Computed values

| compound | space group | system | method | remark | result | observed |
|---|---|---|---|---|---|---|
| ThSeF2 | Pmmn | on the lattice of ThSF2 | SCAN | doubtful | electron effective mass 2.14 m₀ | - |
| Pd$_5$Ag intermetallic | C2/m | under biaxial strain of +2% in the (001) plane, other dimensions fixed | LDA | - | density of states within about 0.2 eV of the Fermi energy 1.720 states/eV per atom; strain energy E$_s$ 15.89 meV atom⁻¹; average in-plane stress (σ$_{xx}$ + σ$_{yy}$)/2 (tensile > 0) 8.334 GPa | - |
| HfWCSi | R3m | - | LDA | - | ⟨v$_F$⟩ 3.541 10⁵ m/s | - |
| LaBi$_2$O$_4$Cl | P4/mmm | - | vdW-DF-C09 | - | calculated bandgap energy 1.08 eV | LaBi2O4Cl (P21/c): band gap = 2.79 eV (powder, optical absorption edge) |
| TiMo$_7$ intermetallic | Cmmm | - | r2SCAN | - | longest Mo–X distance (X = first-shell neighbor) 2.747 angstrom | - |
| MnFe2Pt2Co5 | P4mm | - | PET-OMat-S (machine-learned potential) | - | bulk modulus 179 GPa | - |
| Y2TiMoCSi2 | P1 | - | HSE06 | - | density of states within about 0.4 eV of the Fermi energy 0.343 states/eV per atom; spin polarisation near the Fermi level 3.10 %; max. atomic spin moment m$_s$ 0.393 μ_B | - |
| SnSi$_2$O$_6$ | C222 | - | r2SCAN | - | density 3.091 g/cm^3; mean nearest-neighbor separation 1.646 angstrom; unit-cell edge length a 5.188 angstrom; unit cell dimension b 9.554 angstrom; unit-cell parameter c 5.870 angstrom; average distance from the Sn site to its 4 nearest neighbors 1.923 angstrom | - |
| potassium lead cadmium telluride (K$_2$PbCd$_2$Te$_4$) | C2/m | [100] axis strained uniaxially by -1% | r2SCAN | - | volume 35.7 Å^3/atom | - |
| TaRuCuPt intermetallic | Pmmm | - | r2SCAN | - | density of states within about 0.2 eV of the Fermi energy 0.188 states/eV per atom; ⟨v$_F$⟩ 5.184 10⁵ m/s | - |
| lead cadmium zinc selenide (PbCd$_2$ZnSe$_4$) | Cm | - | HSE06 | - | minimum first-shell coordination distance d$_{min}$ of Se 2.454 angstrom; longest Se–X distance (X = first-shell neighbor) 2.854 angstrom | - |
| CoNi4Al5 | P3m1 | - | PBEsol | - | magnetic moment per atom 0.11 Bohr magnetons per atom | - |
| CdHg2Zn2S5 | R3m | - | HSE06 | - | calculated smallest valence-to-conduction band gap at the same k-point 1.255 eV; hole effective mass (harmonic mean over directions) 0.368 m₀ | - |
| BaMoF6 | R-3 | - | EV93 | - | magnetic moment per atom 0.25 Bohr magnetons per atom | - |
| RuNb$_3$C$_2$N$_2$ | P3m1 | - | MACE-MPA-0 (machine-learned potential) | - | volume 11.1 Å^3/atom | - |
| LuBiC$_3$N$_6$ | R3 | (0001) biaxial strain, ε = +1% | r2SCAN | - | volume 16.5 Å^3/atom | - |
| Cu$_5$HF$_4$ | R-3m | - | PBEsol | - | ΔH$_f$ -0.66 eV per atom | - |
| Co$_2$BO$_3$F | R-3c | - | r2SCAN | not the ground state | ΔH$_f$ -1.85 eV per atom | - |
| Ca2PdGa3 | Fmmm | - | vdW-DF-C09 | - | density of states within about 0.4 eV of the Fermi energy 0.504 states/eV per atom | - |
| Mg3Ru2In2 | R-3m | - | HSE06 | - | density of states within about 0.2 eV of the Fermi energy 0.279 states/eV per atom; Hill shear modulus 46.25 GPa; Hill Young's modulus E$_H$ 119.0 GPa; second-order elastic constant C$_{11}$ 187.3 GPa; second-order elastic constant C$_{12}$ 101.2 GPa; second-order elastic constant C$_{13}$ 27.72 GPa | - |
| lanthanum iron oxide | R-3c | - | HSE06 | - | magnetic moment per atom 1.00 Bohr magnetons per atom | LaFeO3 (orthorhombic perovskite, Pnma): saturation moment per atom = 0.0088 μB (single crystal, in a saturating field, weak ferromagnetic moment of canted antiferromagnet) |
| hexagonal close-packed aluminium | - | at 5 gigapascals | AM05 | - | density of states within about 0.2 eV of the Fermi energy 0.402 states/eV per atom; ⟨v$_F$⟩ 14.42 10⁵ m/s | - |
| NbPtPb intermetallic | P-62m | - | PET-OMAD-S (machine-learned potential) | - | second-order elastic constant C$_{44}$ 31.55 GPa; isotropic Poisson ratio (VRH) 0.420; longitudinal sound speed in the polycrystalline material 3.589 km s⁻¹; polycrystalline shear wave velocity 1.330 km s⁻¹; Debye temperature Θ$_D$ from the average sound velocity 169.4 K | - |
| Ga$_3$AlPAs$_3$ | Pmm2 | in the unit cell of Ga$_3$AlPSb$_3$ | HSE06 | - | calculated bandgap energy 0.46 eV | - |
| C$_9$H$_3$I$_2$NO$_2$S | C2/c | - | rVV10 | - | ΔH$_f$ -0.10 eV per atom | - |
| strontium tin oxide | Imma | (100) biaxial strain, ε = -1% | HSE06 | - | E$_{onset}$ (α = 10 μm⁻¹) 5.117 eV; reflectivity at 589 nm 9.384 %; index of refraction at 589 nm 1.883; k (589 nm) 0.000; index of refraction at 193 nm 2.076; k (193 nm) 0.230 | - |
| Al$_3$B$_3$P$_4$As$_2$ | P3m1 | - | PET-OMAD-S (machine-learned potential) | - | second-order elastic constant C$_{44}$ 48.82 GPa; isotropic Poisson ratio (VRH) 0.266; Vickers hardness predicted by an empirical model 8.306 GPa; longitudinal sound speed in the polycrystalline material 7.290 km s⁻¹; polycrystalline shear wave velocity 4.114 km s⁻¹; Debye temperature Θ$_D$ from the average sound velocity 535.4 K | - |
| Ag3RhCo6 | P3m1 | - | MACE-MPA-0 (machine-learned potential) | - | Hill shear modulus 59.00 GPa; Hill Young's modulus E$_H$ 156.7 GPa; second-order elastic constant C$_{11}$ 272.9 GPa; second-order elastic constant C$_{12}$ 139.4 GPa; second-order elastic constant C$_{13}$ 78.41 GPa; second-order elastic constant C$_{33}$ 241.7 GPa | - |
| oxygen | Cmcm | P-1 starting geometry | rVV10 | - | Hill shear modulus 6.65 GPa; Hill Young's modulus E$_H$ 17.68 GPa; total-energy difference E − E_Cmcm 0.00 meV atom⁻¹; isotropic Poisson ratio (VRH) 0.330 | - |
| yttrium copper telluride (YCuTe$_2$) | P-3m1 | - | TASK | - | hole effective mass (harmonic mean over directions) 0.301 m₀ | - |
| iron cobalt silicide (Fe$_4$CoSi$_2$) | R-3m | - | MACE-MPA-0 (machine-learned potential) | - | volume 10.9 Å^3/atom | - |
| Sc$_2$Ni$_9$Ga intermetallic | P4/mmm | - | HSE06 | - | calculated bandgap energy 0.00 eV | - |